Computed values

Formula & Symmetry & System & expt. & Functional & Remark & Result \\
\hline
FeCo$_2$ & I4/mmm, no. 139 & - & - & DFT-r2SCAN & - & magnetization M 2.10 μ_B/atom \\
anti-CdI2-type Ti2O & P-3m1 & at 2 GPa & - & DFT-PBE & - & electronic density of states near the Fermi level (within about 0.2 eV) 0.361 states/eV per atom; ⟨v$_F$⟩ 3.792 10⁵ m/s \\
MnNiCl4 & - & sheet & - & r2SCAN+rVV10 & - & magnetization M 1.17 μ_B/atom \\
Au$_4$AsF & P$\bar{4}$3m, no. 215 & - & - & DFT-PBEsol & - & volume per atom 23.5 Å^3/atom \\
orthorhombic Cd₂Hg₂SSeTe₂ & Pmm2, no. 25 & - & - & Stillinger-Weber (force field) & - & shear modulus (VRH average) 20.42 GPa; E$_{VRH}$ 53.79 GPa; VRH Poisson's ratio 0.317; longitudinal wave speed c$_L$ in a polycrystal 3.326 km s⁻¹; polycrystalline transverse sound velocity 1.722 km s⁻¹; θ$_D$ from the mean sound velocity 184.9 K \\
Pb$_4$C$_3$Ge & Amm2, no. 38 & - & - & DFT-PBEsol & - & volume per atom 21.6 Å^3/atom \\
HCdOCl & P6$_3$mc, no. 186 & - & - & DFT-PBE & - & calculated energy gap 2.47 eV \\
TaScBa$_2$O$_6$ & P4/mmm, no. 123 & - & - & DFT-PBEsol & - & formation enthalpy -3.30 eV atom⁻¹ \\
LaCeBr6 & P-6 & -1% uniaxial strain along [11-20] & - & PBE+D3(BJ)+U & - & largest local magnetic moment (spin contribution) 0.991 μ_B \\
rutile TiO2 & P42/mnm & at 5 GPa & TiO2 (rutile, P42/mnm) at ambient pressure: highest zone-centre phonon 826 cm⁻¹ (single crystal, B2g mode) & DFT-PBE & without LO-TO splitting & ω$_{max}$(Γ) 796 cm⁻¹ \\
tantalum pentoxide (Ta$_2$O$_5$) & Cmmm, no. 65 & biaxially strained by +1.5% in the (001) plane & - & RPBE & doubtful & average electron effective mass 0.41 m_0 \\
AlGaNAs & R3m, no. 160 & - & - & LDA (VWN) & - & electronic density of states near the Fermi level (within about 0.2 eV) 0.133 states/eV per atom \\
CdHfMoO6 & P312 & - & - & DFT-PBEsol & - & directionally averaged hole effective mass (harmonic mean) 1.167 m_0 \\
CdMg$_3$N$_2$I$_2$ & Cmm2, no. 35 & - & - & DFT-r2SCAN & doubtful & directionally averaged hole effective mass (harmonic mean) 1.477 m_0 \\
AlCl3 & C2/m & +1% uniaxial strain along [010] & unstrained AlCl3 (C2/m): refractive index 1.56 (at 589 nm) & PBE+D3(BJ) & - & lowest zone-center optical phonon frequency (negative if imaginary) 113.6 cm⁻¹; average electronic part of the relative permittivity 3.098; static refractive index n(0) averaged over directions 1.760 \\
manganese(III) phosphate (MnPO$_4$) & Cmcm, no. 63 & ε$_{biax}$ = +2% in the (001) plane, all other strains zero & - & DFT-PBEsol & - & calculated energy gap 0.00 eV \\
hafnium titanate (HfTiO$_4$) & P2/c, no. 13 & - & - & PET-OMat-S (machine-learned potential) & - & volume per atom 11.3 Å^3/atom \\
Hf$_2$LaNaO$_6$ & P4/mmm, no. 123 & external pressure of 12 GPa & - & DFT-PBE & - & lattice parameter a 3.992 Å; density ρ 7.867 g/cm^3; mean nearest-neighbor separation 2.163 Å; mean Hf-site bond distance (CN = 6) 2.023 Å \\
hafnium germanate (HfGeO$_4$) & Cmmm, no. 65 & biaxially strained by +1% in the (001) plane & unstrained HfGeO4 (I41/a): volume 10.34 Å³/atom (diffraction) & DFT (LDA) & - & volume per atom 10.8 Å^3/atom \\
BiAlMn$_2$ & Pmn2$_1$, no. 31 & - & - & DFT-PBEsol & - & electronic density of states near the Fermi level (within about 0.2 eV) 1.091 states/eV per atom; spin polarization near the Fermi level -48.35 %; largest local magnetic moment (spin contribution) 3.048 μ_B \\
TiNbSr$_2$O$_6$ & P4/mmm, no. 123 & - & - & DFT-r2SCAN & - & electronic density of states near the Fermi level (within about 0.2 eV) 0.217 states/eV per atom \\
MnNbBaP$_2$ & I$\bar{4}$m2, no. 119 & - & - & DFT-PBEsol & - & density ρ 5.723 g/cm^3; mean nearest-neighbor separation 2.615 Å; lattice parameter a 3.895 Å; cell length c 13.28 Å; mean P-site bond distance (CN = 4) 2.439 Å \\
Ge$_2$N$_2$O & Cmc2$_1$, no. 36 & ε_[001] = -0.5%, uniaxial & - & PBE0@PBE & - & calculated energy gap 5.10 eV \\
LiHNb$_2$O$_6$ & R3, no. 146 & - & - & DFT-PBEsol & doubtful: the k-points may have missed a band edge, or a crossing of bands & average electron effective mass 1.73 m_0 \\
Ge$_3$SiO$_8$ & Cmmm, no. 65 & - & - & PBE0 & - & calculated energy gap 5.00 eV \\
SnSiGe$_2$ & P3m1, no. 156 & biaxially strained by -2% in the (0001) plane & - & rSCAN & - & electronic density of states near the Fermi level (within about 0.2 eV) 0.072 states/eV per atom \\
AlGe2TaO6 & Fm-3m & - & - & DFT-PBE & - & average electron effective mass 0.28 m_0 \\
In2AlSb3 & P-3m1 & - & - & DFT-PBEsol & - & elastic modulus C$_{33}$ 67.19 GPa; elastic modulus C$_{44}$ 33.03 GPa; VRH Poisson's ratio 0.402; longitudinal wave speed c$_L$ in a polycrystal 3.382 km s⁻¹; polycrystalline transverse sound velocity 1.368 km s⁻¹; θ$_D$ from the mean sound velocity 155.7 K \\
WMo3O12 & Pm & +3.6% shear strain between [100] and [001] & - & DFT-PBE & - & calculated energy gap 1.38 eV \\
B27 titanium monosilicide & - & - & formation enthalpy -0.85 eV/atom (298 K) & SevenNet-l3i5 (machine-learned potential) & - & formation enthalpy -0.80 eV atom⁻¹ \\
InAlPSb & Pmm2, no. 25 & - & - & MACE-MPA-0 (machine-learned potential) & without LO-TO splitting & ω$_{max}$(Γ) 360 cm⁻¹ \\
AlCo$_3$C & Pm$\bar{3}$m, no. 221 & cell parameters taken from Co$_3$SnC & - & DFT-PBE & - & calculated energy gap 0.00 eV \\